First-principles data

| formula | symmetry | case | functional | remark | result | lab value |
|---|---|---|---|---|---|---|
| TbInO3 | P63cm | - | vdW-DF2 | - | mean atomic volume 15.3 A^3/atom | volume = 14.14 Å³/atom (273 K, diffraction) |
| half-Heusler HfCoSb | F-43m | - | HSE | - | bulk modulus B 158 GPa | - |
| alpha-manganese sulphate | - | - | HSE | in its own antiferromagnetic order | magnetic moment per atom 0.00 μB per atom | - |
| tetragonal HfAu2 | I4/mmm | - | PBE+D3 | - | magnetic moment per atom 0.00 μB per atom | - |
| type-II clathrate Na3Si17 | - | - | vdW-DF2 | - | unit cell dimension a 15.037 angstrom | a = 14.712 Å (clathrate-II, 300 K, synchrotron powder XRD) |
| cubic Mn3Al2Si3O12 | Ia-3d | - | rVV10 | - | formation energy -2.55 eV atom⁻¹ | formation enthalpy = -5693.6 kJ/mol (spessartine, 298 K) |
| galena (PbS) | Fm-3m | - | HSE | - | calculated band gap Eg 0.89 eV | band gap = 0.42 eV (NaCl type) |
| cubic indium(III) phosphide | F-43m | - | LAK | - | unit cell dimension a 5.982 angstrom | a = 5.869 Å (diffraction) |
| cubic vanadium monoxide | - | on the r2SCAN+U structure | mTASK | - | calculated smallest direct band-gap energy Eg,dir 2.48 eV | - |
| trigonal CaZn2N2 | P-3m1 | - | RPBE | - | mean atomic volume 13.0 A^3/atom | - |
| hexagonal InGaO3 | - | - | r²SCAN | - | cohesive energy 4.72 eV atom⁻¹ | - |
| rhombohedral KBiSe2 | R-3m | on the r2SCAN+rVV10 structure | G0W0 from r2SCAN | - | calculated band gap Eg 1.96 eV | band gap = 1.09 eV (powder, diffuse reflectance) |
| orthorhombic lithium metagermanate (Li2GeO3) | Cmc2_1 | - | revPBE+D3 | the highest of several in any direction | longitudinal optical phonon frequency at the Γ point 876 cm-1 | - |
| orthorhombic CeRhAs | Pnma | - | r2SCAN+D3 | - | bulk modulus B 108 GPa | bulk modulus = 70 GPa (250 K, synchrotron powder XRD in a diamond anvil cell to 2.5 GPa) |
| triclinic Pb2V2O5(SeO3)2 | P-1 | - | HSEsol | - | unit cell dimension a 6.800 angstrom; unit-cell edge length b 7.123 angstrom; c lattice constant 9.764 angstrom; unit cell angle ∠(b, c) 96.88 deg; angle β between lattice vectors a and c 93.47 deg; angle between the a and b axes 95.82 deg | - |
| hübnerite (manganese(II) tungstate) | - | - | vdW-DF2 | - | formation energy -2.33 eV atom⁻¹ | formation enthalpy = -315.52 kcal/mol (298 K, derived using literature thermochemical data, hydrogen reduction equilibrium) |
| pyrite-type MnSe2 | Pa-3 | - | r²SCAN | - | cohesive energy 3.40 eV atom⁻¹ | - |
| tetragonal K2ZnSn2Se6 | P4/ncc | - | r2SCAN+D4 | - | mean atomic volume 30.0 A^3/atom | volume = 29.55 Å³/atom (293 K, diffraction) |
| monoclinic Ca2InNbO6 | P2_1/c | - | r2SCAN+D4 | - | formation energy -2.95 eV atom⁻¹ | - |
| YBCO (Ba2YCu3O7) | - | - | r2SCAN, Reuss's bound at 300 K | - | bulk modulus B 107 GPa | bulk modulus = 114.8 GPa (single crystal, high-pressure X-ray diffraction) |
| orthorhombic NaSc(SeO3)2 | Pnma | - | optB86b-vdW | - | unit cell dimension a 12.671 angstrom; unit-cell edge length b 5.532 angstrom; c lattice constant 8.166 angstrom | a = 12.807, b = 5.465, c = 8.141 Å (298 K, diffraction, on the paper's own axes) |
| tetragonal copper iron sulfide (CuFeS2) | I-42d | - | revTPSS | - | Fe spin moment 3.07 μB | ordered moment = 3.57 μB (chalcopyrite, tetragonal, for Fe, 4.2 K, powder neutron diffraction) |
| rhombohedral PtTe | R-3m | - | B3LYP | - | mean atomic volume 25.2 A^3/atom | volume = 22.65 Å³/atom (diffraction) |
| orthorhombic tantalum nickel sulfide (Ta2NiS5) | Cmcm | - | OFR2 | - | formation energy -1.00 eV atom⁻¹ | - |
| cubic Laves phase NbCr2 | - | - | AM05 | - | bulk modulus B 247 GPa | bulk modulus = 229.4 GPa (experiment quoted from Chu et al. 1995) |
| orthorhombic zinc selenite (ZnSeO3) | Pbca | - | r2SCAN0 | - | mean atomic volume 13.3 A^3/atom | volume = 13.40 Å³/atom (diffraction) |
| Ba2ZnV2O8 | P21/c | - | r2SCAN+rVV10 | - | unit cell dimension a 7.867 angstrom; unit-cell edge length b 16.093 angstrom; c lattice constant 6.131 angstrom; angle β between lattice vectors a and c 90.46 deg | - |
| diamond cubic silicon | Fd-3m | - | r2SCAN+rVV10 | - | C33 168 GPa; C44 81.1 GPa; C66 81.1 GPa | C33 = 166.1 GPa (single crystal, sample axes, axes 1 and 2 not cube axes, laser ultrasonics group velocity), C44 = 79.6 GPa (single crystal, 298 K, adiabatic) |
| tetragonal strontium copper oxychloride (Sr2CuO2Cl2) | I4/mmm | on the r2SCAN structure | G0W0 from r2SCAN | by VASP | calculated band gap Eg 1.71 eV | optical gap = 2.0 eV (roughly, at the peak of the charge-transfer exciton, at an unstated temperature, from the optical absorption spectrum) |
| tetragonal gadolinium cuprate (Gd2CuO4) | I4/mmm | - | PBE0 | in its own antiferromagnetic order | magnetic moment per atom 0.00 μB per atom | - |
| rhombohedral RbTbSe2 | R-3m | - | optB88-vdW | - | mean atomic volume 30.7 A^3/atom | volume = 30.37 Å³/atom (153 K, diffraction) |
| PrFe4P12 | Im-3 | - | rVV10 | - | C33 295 GPa; C44 108 GPa; C66 108 GPa | - |